r2SCAN gives hexagonal LaCmCl6 in P-6, #174 (remark: doubtful: it includes the strain energy of another functional's geometry) a formation energy of -2.65 eV per atom.
MS-PBEl predicts that tetragonal SnCeO4 in P4/nmm, #129 (SL with (m, n) = (2, 2)) has a formation energy of -2.31 eV per atom.
r2SCAN predicts that orthorhombic AuAgRb2C4 in Pmmm, #47 (SL with (m, n) = (1, 1)) has a formation energy of 0.17 eV per atom.
PBEsol predicts that tetragonal silicon(IV) selenide in I-42d, #122 has a formation energy of -0.40 eV per atom. Experimentally, SiSe2 (Ibam) has a formation enthalpy of -180 kJ/mol (298 K, thermochemical tables).
r²SCAN+D3(BJ) gives Ca2Ga4SnGe in Cmmm (remark: doubtful: it includes the strain energy of another functional's geometry) a formation energy of -0.30 eV per atom.
SCAN predicts that monoclinic Co2PtCuO4 in P2/m, #10 (SL with (m, n) = (1, 1)) (remark: doubtful: it includes the strain energy of another functional's geometry) has a formation energy of -1.22 eV per atom.
PET-MAD-S 1.6 (machine-learned potential) gives monoclinic barium diazenide in C2/c, #15 a formation energy of -0.72 eV per atom. Experiment gives it a formation enthalpy of -41 kcal/mol (298 K).
MS-PBEl gives orthorhombic Ti3Si in Pmmn, #59 a formation energy of -0.43 eV per atom.
RPA@r²SCAN gives ZrNb2Mn in P4/mmm a formation energy of 0.04 eV per atom.
HSE06 gives Pt2Mo-type Ni2V a formation energy of -0.14 eV per atom.
PBEsol predicts that orthorhombic AuNi2La2 in Cmmm, #65 has a formation energy of -0.52 eV per atom.
r²SCAN+D3(BJ) gives monoclinic ordered Ta0.5Nb0.5SeS in Pm, #6 (SL with (m, n) = (2, 2)) a formation energy of -1.09 eV per atom.